Calculations on scandium at the zirconium position (Sc_{Zr}) (site 1 of 2) in GaCuZr in #187 (1 out of 12) with PET-OMat-S (machine-learned potential) yield a substitution energy of -0.1 eV.
Calculations on a neutral oxygen self-interstitial (O_{i}) in magnesium metavanadate in #12 (27-atom simulation cell) with r²SCAN yield a largest displacement of a host atom of 0.825 angstrom.
Calculations on magnesium at the indium position (Mg_{In}) (next to 3 P and 1 Sb) in Al3In3P5Sb in #6 (1 out of 6) with r²SCAN yield an a of 5.831 angstrom, a unit cell dimension b of 3.989 angstrom, a length of lattice vector c of 12.37 angstrom, a ⟨dNN⟩ (dopant site, 4-fold coordination) of 2.569 angstrom and a lattice volume change on a per-atom basis of -0.890 %.
With MS-PBEl, we obtain for lanthanum oxybromide in #129 (remark: doubtful: it includes the strain energy of another functional's geometry) a formation energy from the elements of -3.0 eV/atom.
With HSEsol, we obtain for arsenic at the nitrogen position (As_{N}) (site 2 of 2) in Sc3MgN in #1 (1 out of 6) a D(E) averaged from about 0.4 eV below to about 0.4 eV above EF of 0.601 states/eV per atom.
With r²SCAN, we obtain for zinc at the rhodium position (Zn_{Rh}) in L12 Rh3Ti (1 out of 24) an a of 3.821 angstrom, a ⟨dNN⟩ (dopant site, 12-fold coordination) of 2.716 angstrom and a lattice volume change on a per-atom basis of -0.002 %.
With r²SCAN, we obtain for Bi substituting for Sb (4-fold site) in Ca2Rh4InSb3 in C222 (1 in 9) a D(E) averaged from about 0.4 eV below to about 0.4 eV above EF of 0.563 states/eV per atom.
Calculations on a (10-11) slab of PtRu in #166 (film 4.7 angstroms in thickness) with HSE12s yield a computed E_gap of 0.0 eV.
With r²SCAN, we obtain for a neutral Ba interstitial in BaPbOsO6 in P312 (27-atom cell, from the pure elements) (remark: doubtful) a formation enthalpy of -4.5 eV.
Calculations on zinc indium selenide in #111 with GGA-PBEsol yield a second-order elastic constant C44 of 29.37 GPa, a Poisson's ratio (Voigt–Reuss–Hill average) of 0.276, a polycrystalline P-wave velocity of 3.471 km/s, a polycrystalline transverse sound velocity of 1.931 km/s and a Debye temperature from elastic constants of 214.6 K.
Calculations on the (10-10) surface of Y3IrPd2Al3 in P-62m (6.0 Å film) with HISS yield a computed E_gap of 0.0 eV.
With r²SCAN, we obtain for a neutral molybdenum vacancy (V_{Mo}) in ordered TaW1.5Mo0.5N3 in #156 (48-atom simulation cell) a mean radial displacement of the defect's first coordination shell (positive outward) of 0.067 angstrom and a largest displacement of a host atom of 0.283 angstrom.
With HSE, we obtain for InAl2N3 in Cc a computed E_gap of 3.3 eV.
With r²SCAN, we obtain for Cu4Pt in #139 a mean atomic volume of 12 Å^3/atom.
Calculations on Pt3Co in #123 with GGA-PBEsol yield a mean atomic volume of 14 Å^3/atom. As measured, Pt3Co (Pm-3m) has a volume of 14.06 Å³/atom (diffraction).
With r²SCAN, we obtain for Zn substituting for Al in Mg2RhAl4Ge2 in C2/m (1 in 16) a substitution energy of 0.2 eV.
With r²SCAN, we obtain for a (110) slab of RhRuZr4 in #123 (film 6.9 angstroms in thickness) (remark: doubtful) a D(E) averaged from about 0.2 eV below to about 0.2 eV above EF of 0.994 states/eV per atom.
With r2SCAN+rVV10, we obtain for Y2SiSe in #166 a formation energy from the elements of -1.5 eV/atom.
With rMS-RPBEl, we obtain for a (11-20) slab of 3R-calcium digermanide (film 9.9 angstroms in thickness) (remark: doubtful: it includes the strain energy of another functional's geometry) a surface energy σ of 0.9 J m⁻².
Calculations on a (11-20) slab of Zn2Cd2KAs3 in #166 (film 10.5 angstroms in thickness) with r²SCAN yield a surface energy σ of 0.5 J m⁻².
With PET-OMAD-S (machine-learned potential), we obtain for boron at the tellurium position (B_{Te}) (site 2 of 2) in scandium monotelluride in #194 (1 out of 16) a substitution energy of 2.3 eV.
Calculations on C14 Ni3Nb2Si with SG4 yield a D(E) averaged from about 0.4 eV below to about 0.4 eV above EF of 1.275 states/eV per atom.
With SG4, we obtain for a (010) slab of Sn2BaTe3 in #2 (film 20.9 angstroms in thickness) an ionization energy of 5.0 eV.
With GGA-PBEsol, we obtain for SnNbVS6 in P3m1 a D(E) averaged from about 0.4 eV below to about 0.4 eV above EF of 0.456 states/eV per atom, a spin polarization around the Fermi energy of 40.91 % and a maximum local spin moment of 1.062 μB.
Calculations on NbZrHfN2 in #160 with SG4 (remark: doubtful: it includes the strain energy of another functional's geometry) yield a formation energy from the elements of -1.4 eV/atom.
Calculations on a neutral tantalum vacancy (V_{Ta}) in TaRb2SCl5 in #107 (36-atom simulation cell, with respect to the elemental phases) with SevenNet-0 (machine-learned potential) yield a formation enthalpy of 5.8 eV.
Calculations on gallium at the copper position (Ga_{Cu}) in CuPt7 in #225 (1 out of 4) with MACE-MPA-0 (machine-learned potential) yield a substitution energy of -1.2 eV.
With r²SCAN, we obtain for NiV4Ta in #65 a mean atomic volume of 14 Å^3/atom.
Calculations on a (010) slab of HgCd2SeTe2 in #36 (film 3.9 angstroms in thickness) with PBEsol+D3 yield an E_vac − E_CBM of 3.7 eV.
With GGA-PBEsol, we obtain for a (001) film of MoTa4 (roughly 8 Å in thickness, a {100} face of the cubic parent, outermost tantalum substituted with zirconium) (remark: doubtful) a total magnetic moment per atom of 0.1 μB/atom.
With LDA, we obtain for a (110) slab of TiHf2Mg2 in #139 (film 8.5 angstroms in thickness) a work function Φ of 3.3 eV.
With SevenNet-l3i5 (machine-learned potential), we obtain for a (110) slab of Al4Cu3Mn in #123 (film 8.2 angstroms in thickness) a surface energy σ of 1.3 J m⁻².